HSE06 predicts that AgCoPO4 in I-4 has a magnitude of the largest Co magnetic moment within atomic spheres of 2.55 μB.

HSE06 gives barium copper fluoride (Ba6Cu11F34) in P-1 a magnitude of the largest Cu magnetic moment within atomic spheres of 0.82 μB.

HSE06 gives Fe14O15 in P-1 a magnitude of the largest Fe magnetic moment within atomic spheres of 3.99 μB.

HSE06 predicts that barium cerium selenide (BaCeSe4) in C2/m has a magnitude of the largest Ce magnetic moment within atomic spheres of 0.92 μB.

HSE06 predicts that strontium cobalt fluoride (SrCoF4) in I4/mcm has a magnitude of the largest Co magnetic moment within atomic spheres of 2.60 μB.

HSE06 predicts that lithium calcium bismuth oxide (Li2Ca3BiO6) in C2/m has a magnitude of the largest O magnetic moment within atomic spheres of 0.15 μB and a magnitude of the largest Bi magnetic moment within atomic spheres of 0.13 μB.

HSE06 gives silver nickel fluoride (Ag2NiF4) in Pbam a magnitude of the largest Ni magnetic moment within atomic spheres of 1.75 μB.

HSE06 gives copper rhodium fluoride (CuRh2F11) in Iba2 a magnitude of the largest Cu magnetic moment within atomic spheres of 0.83 μB, a magnitude of the largest Rh magnetic moment within atomic spheres of 0.79 μB and a magnitude of the largest F magnetic moment within atomic spheres of 0.16 μB.

HSE06 gives SrMoO3 (strontium molybdenum trioxide) in P4/mmm a magnitude of the largest Mo magnetic moment within atomic spheres of 0.97 μB.

HSE06 predicts that rubidium titanium chloride (Rb3Ti2Cl9) in Cmc2_1 has a magnitude of the largest Ti magnetic moment within atomic spheres of 0.80 μB.

HSE06 gives CoMnSeO6 in C2/c a magnitude of the largest Mn magnetic moment within atomic spheres of 3.44 μB.

HSE06 gives LiTl3Mn2Br9 in P-3m1 a magnitude of the largest Mn magnetic moment within atomic spheres of 4.29 μB.

HSE06 predicts that CuSeO4 (cupric selenate) in P2_1/m has a magnitude of the largest Cu magnetic moment within atomic spheres of 0.79 μB. Measurements on CuSeO4 (Pnma) find an ordered moment of 0.9 μB (for Cu, give or take 0.1, at 7.2 K, by neutron diffraction, on a powder).

HSE06 predicts that magnesium indium titanium chloride (MgInTiCl6) in Cc has a magnitude of the largest Ti magnetic moment within atomic spheres of 0.83 μB.

HSE06 predicts that potassium magnesium cobalt chloride (KMgCoCl5) in C2/c has a magnitude of the largest Co magnetic moment within atomic spheres of 2.60 μB.

HSE06 gives ErMo(CN)8·4H2O in P4/nmm (remark: 4f moments left out) a magnitude of the largest Mo magnetic moment within atomic spheres of 0.52 μB.